Hf2Nb2CN (space group P3m1) | r2SCAN meta-GGA | cell volume per atom 15 A^3/atom
GeCl2Br2 (space group C2/c) | DD-RSH-CAM | calculated direct gap Eg,dir 7.037 eV
monoclinic Hf₂SnTe₆ (space group C2/m) | r2SCAN+D3(BJ) | average of the 6 shortest interatomic distances from the Sn site 2.960 Å
orthorhombic Pb₅Sn₂Te₇ (space group Immm) | PET-MAD-S 1.6 (machine-learned potential) | lowest zone-centre optic mode frequency (negative when imaginary) -48.15 1/cm
trigonal Cd₅ZnSe₃Te₃ (space group P3m1) | Stillinger-Weber (force field) (remark: without LO-TO splitting) | highest phonon wavenumber at q = 0 (without LO–TO splitting) 290 1/cm
orthorhombic RuCo₂GeSi₂ (space group Amm2) | PBEsol+DMFT | max. long-lived d moment (PM state) 0.312 μB | largest instantaneous d-electron local moment 1.399 μB | QP mass enhancement 1.453
Ca4Bi2O (space group I4/mmm), +1.5% uniaxial strain along [100] | HSE06 hybrid DFT | calculated direct gap Eg,dir 1.744 eV | hole effective mass (harmonic mean over directions) 0.220 m_0 | E(ε) − E(0) 1.468 meV per atom | uniaxial tensile stress (negative in compression) 1.224 GPa
tetragonal Pb₄MgS₃Se₂ (space group I4mm) | PET-OMat-S (machine-learned potential) | cell volume per atom 27 A^3/atom
orthorhombic molybdenum mononitride (space group Pnma), -1.6% [001] uniaxial strain | LAK | electronic DOS in a window of about ±0.2 eV centered on the Fermi energy 0.356 states/eV per atom
DyAgCu4 (space group F-43m), -2% biaxial strain in the (111) plane | PBEsol+SOC | maximum local spin moment 4.610 μB | maximum absolute site-resolved orbital moment m_orb 2.970 μB
β-Y₂NCl₃, +1.2% [010] uniaxial strain | r2SCAN meta-GGA | maximum distance from N to its first-shell neighbors 2.303 Å | mean transverse strain ε_trans -0.393 %
triclinic C₇H₇BrN₂O (space group P1̄) | HSE06+D3(BJ) | calculated bandgap 3.5 eV
triclinic C₉H₁₁ClN₂O (space group P1̄), at a pressure of 0.5 GPa | PET-OMAD-S+D3(BJ) (machine-learned potential) | cell volume per atom 9 A^3/atom; vs observed: C9H11ClN2O (P-1) at ambient pressure: volume = 10.41 Å³/atom (293 K, diffraction)
RhAs (space group Pnma), -1.6% uniaxial strain along [001] | PET-OMAD-S (machine-learned potential) | E(ε) − E(0) 1.706 meV per atom | uniaxial tensile stress (negative in compression) -2.200 GPa
hexagonal Ca₃Sb₂P (space group P6̄2m) | TM | enthalpy of formation -1.0 eV per atom
monoclinic Al₃GaNPAs₂ (space group Cm) | GGA-PBEsol | E_onset (α = 10 μm⁻¹) 2.279 eV | spectral reflectance at 589 nm 34.18 % | refractive index n (λ = 589 nm) 3.786 | absorption index k at 589 nm 0.321 | refractive index n (λ = 193 nm) 1.628 | absorption index k at 193 nm 2.754
trigonal V₂CrRuN₄ (space group P3m1), -1.2% [11̄00] uniaxial strain | DFT-LDA | electronic DOS in a window of about ±0.2 eV centered on the Fermi energy 0.615 states/eV per atom
tetragonal NbMo₇ (space group P4/mmm), at a pressure of 10 GPa | revTPSS | electronic DOS in a window of about ±0.2 eV centered on the Fermi energy 0.526 states/eV per atom
triclinic C₅₀H₅₆F₄N₄S₂ (space group P1̄) | rMS-RPBEl (remark: doubtful: it includes the strain energy of another functional's geometry) | enthalpy of formation -0.1 eV per atom
cubic Ir₇Sn (space group Fm3̄m), fixed Pt₇Sn cell | r2SCAN meta-GGA | bulk modulus 233 GPa
monoclinic C₄Cl₆Ge₂O₄Ru (space group P2₁/c) | optPBE-vdW (remark: doubtful) | electron effective mass 6.10 m_0
rhombohedral Al₇As₄Sb₃ (space group R3), +1.6% [0001] uniaxial strain | MACE-MPA-0 (machine-learned potential) | E(ε) − E(0) 2.033 meV per atom | uniaxial tensile stress (negative in compression) 1.567 GPa
Ga4Al4P5As3 (space group Pmm2) | PBEsol+D3(BJ) | enthalpy of formation -0.4 eV per atom
orthorhombic CoAg₂Ni₆Cu₆ (space group Fmm2), at a pressure of 2 GPa | GGA-PBEsol | calculated bandgap 0.0 eV